DFT results

| Compound | Symmetry | System | Theory | Remark | Result | expt. |
|---|---|---|---|---|---|---|
| B20 CoSi | P213 | (001) surface, 8.8 Å film | DFT-r2SCAN | - | mean nearest-neighbour distance 2.290 Å; film thickness t from the outermost nuclear positions 7.281 Å; shortest interatomic contact 2.269 Å | - |
| Al₃GaP₃As | Cm, monoclinic | - | PET-OMat-S (machine-learned potential) | - | mixing energy relative to Ga₄P₃As and Al₄P₃As in the Cm structure 4.509 meV atom⁻¹ | - |
| Bi₃SbSe₃Te₃ | - | As-on-Se substitution (AsSe) (next to 3 Bi) in a sheet, 1 in 6 | DFT-r2SCAN | - | energy of substitution 1.56 eV | - |
| GeSb₂Se₂Te₂ | R3m, rhombohedral | isolated sheet, 2 layers | r2SCANh | doubtful: the step to a band edge, which was taken from another method's bands, may not hold here | calculated VBM–CBM gap 0.00 eV | - |
| Pt₂Ga₃(0001) | P3̄m1, trigonal | 15.6 Å film | MACE-MPA-0 (machine-learned potential) | - | specific surface energy 0.93 J m⁻² | - |
| Sc₂InAl₃N₆ | Cm, monoclinic | neutral N vacancy (VN) (next to 2 Al, 2 In and 2 Sc), 36-atom cell, from the pure elements | DFT-r2SCAN | - | defect formation enthalpy ΔHf 3.37 eV | - |
| HfZrO₄ (hafnium zirconate) | - | thin (001)-oriented layer, about 7 Å thick ({100} on the underlying tetragonal axes) | DFT-PBE | - | conduction band minimum below the vacuum level 2.07 eV | - |
| TiGeO₄(010) | Cmmm, orthorhombic | 6.4 Å film | DFT-PBEsol | - | IP 7.88 eV | - |
| AlGa₂B₃P₆ | Cm, monoclinic | - | DFT-PBE | - | theoretical Vickers hardness (Hv, empirical model) 11.38 GPa; speed of sound (longitudinal, polycrystalline) 7.846 km s⁻¹; polycrystalline shear wave velocity 4.779 km s⁻¹; elastic-constant Debye temperature TD 622.0 K | - |
| BiSbTe₃ | R3m, rhombohedral | isolated sheet, 3 layers | HSEsol | doubtful | IP 5.32 eV | - |
| Si₅GeN₈ | Pm, monoclinic | - | DFT-PBE | - | calculated max. energy gap near EF 4.000 eV; calculated E_LUMO − E_HOMO 4.000 eV | - |
| SnGeSi₁₄ | P4̄2m, tetragonal | Ga-on-Si substitution (GaSi) (site 1 of 5), 1 in 28 | DFT-PBEsol | - | calculated E_LUMO − E_HOMO 0.000 eV | - |
| SrTiO₃ (strontium titanium oxide) | P4mm, tetragonal | - | DFT-PBEsol | - | unit-cell parameter a 3.894 Å; c-axis length 3.903 Å; mass density 5.147 g/cm³; mean nearest-neighbour distance 2.082 Å; average distance between Sr and its 12 nearest neighbours 2.756 Å | SrTiO3 (perovskite, Pm-3m): density 5.12 g/cm³ (from unit-cell volume) |
| Sb₂Se₂Te | R3̄m, rhombohedral | isolated sheet, 2 layers | PBE0@PBE | - | calculated VBM–CBM gap 1.20 eV | - |
| AuGaTe₂ | P3m1, trigonal | - | PET-OMat-S (machine-learned potential) | - | elastic stiffness coefficient c44 9.35 GPa | - |
| CdI2-type hafnium(IV) selenide | - | isolated sheet, 5 layers | PBE+D3(BJ) | - | cleaving energy 0.49 J m⁻² | - |
| In₂SeS | - | isolated sheet | PBE0@PBE | doubtful | conduction band minimum below the vacuum level 3.86 eV | - |
| beta-YDS(110) | - | 10.7 Å film | DFT-PBEsol | - | IP 6.37 eV | - |
| YBiI₆ | R3, rhombohedral | isolated sheet, 2 layers | DFT (LDA) | - | IP 6.65 eV | - |
| tetragonal lanthanum orthovanadate(110) | - | 10.5 Å film | DFT (LDA) | - | IP 7.36 eV | - |
| ScHfZr₂N | Cmc2₁, orthorhombic | - | PET-OMat-S (machine-learned potential) | - | V/N 19.0 Å³/atom | - |
| AlB2-type zirconium boride | - | - | DFT-r2SCAN | - | unit-cell parameter a 3.167 Å; c-axis length 3.552 Å | a = 3.167 Å (AlB2 type) |
| 1T-TaS2 | P-3m1 | sheet, 4 layers | PBE+D3(BJ) | - | electron work function 5.12 eV | TaS2 (P-3m1): work function 5.2 eV |
| LiNbO₃ (LN) | - | thin (101̄1)-oriented layer, about 9 Å thick | DFT (LDA) | - | IP 7.64 eV | - |
| SiGe | R3̄m, rhombohedral | C-on-Ge substitution (CGe), 1 in 14 | DFT (LDA) | doubtful: it includes the strain energy of another functional's geometry | energy of substitution 1.59 eV | - |
| PtNiGe2 | P21/m | (010) surface, 3.6 Å film | DFT-PBEsol | - | specific surface energy 1.19 J m⁻² | - |
| ZrTiO₄ (zirconium titanate) | I4̄m2, tetragonal | neutral Ti-on-Zr antisite (TiZr), under +1.6% of biaxial strain in the (001) plane, 30-atom cell | DFT (LDA) | - | calculated max. energy gap near EF 2.268 eV; calculated E_LUMO − E_HOMO 2.268 eV | undoped ZrTiO4 (alloy, Pbcn): band gap 3.65 eV (diffuse reflectance at room temperature) |
| MnP-type platinum monogermanide(100) | Pnma, orthorhombic | 5.8 Å film | DFT-PBE | - | D(E) averaged from about 0.2 eV below to about 0.2 eV above EF 0.573 states/eV per atom | - |
| fluorite-type nickel disilicide | - | Bi-on-Si substitution (BiSi), 6.25% Bi | DFT-PBE | - | D(E) averaged from about 0.4 eV below to about 0.4 eV above EF 0.300 states/eV per atom | - |
| InGaZnO₄ (indium gallium zinc oxide) | R3m, rhombohedral | - | DFT-HSE06 | - | calculated lowest direct bandgap 3.099 eV | InGaZnO4 (R-3m): band gap 3.5 eV (single crystal) |
| beta-iron monoboride(001) | - | 7.9 Å film | DFT (LDA) | - | magnetic moment 0.75 Bohr magnetons per atom | - |
| CoNi | P-6m2 | Ir substituting for Co, 1 in 18 | DFT-r2SCAN | doubtful: it includes the strain energy of another functional's geometry | energy of substitution 0.01 eV | - |